Computed values

* TaSn2S5Se, two-dimensional crystal: r²SCAN density of states within about 0.4 eV of the Fermi level 0.193 states/eV per atom
* In6Se3Te2S in Cm, two-dimensional crystal, 1L nanosheet: HSE06@PBE (remark: doubtful) ionization potential 6.13 eV
* (001) bcc iron surface, film 5.7 angstroms in thickness: LDA (remark: doubtful: it includes the strain energy of another functional's geometry) surface energy 3.62 J/m2 [experimental value: Fe (Im-3m): mean surface energy = 2.1 J/m² (generally measured just below the melting point)]
* (010) Pb2Bi2Te5 surface in Cm, film 6.3 angstroms in thickness: HSE06@PBE calculated smallest direct gap 1.433 eV
* (100) silver thiophosphate surface in Pmn2_1, film 7.5 angstroms in thickness: GGA-PBEsol calculated band gap 2.10 eV [experimental value: bulk Ag3PS4 (Pmn21): band gap = 2.43 eV (powder, diffuse reflectance)]
* (010) Ti2NbN3 surface in Immm, film 4.3 angstroms in thickness: GGA-PBE mean distance to the nearest neighbour 2.107 Å, distance between the film's outermost nuclei 2.304 Å, shortest distance between two atoms 2.100 Å
* Ti3Mo3C2P4 in P-3m1: GGA-PBEsol density of states within about 0.4 eV of the Fermi level 0.427 states/eV per atom
* ordered Cd0.25Zn0.75S, (11-20) thin film, around 8 Å in thickness, indices relative to the ordered structure's axes: HSE06@PBE calculated smallest direct gap 3.306 eV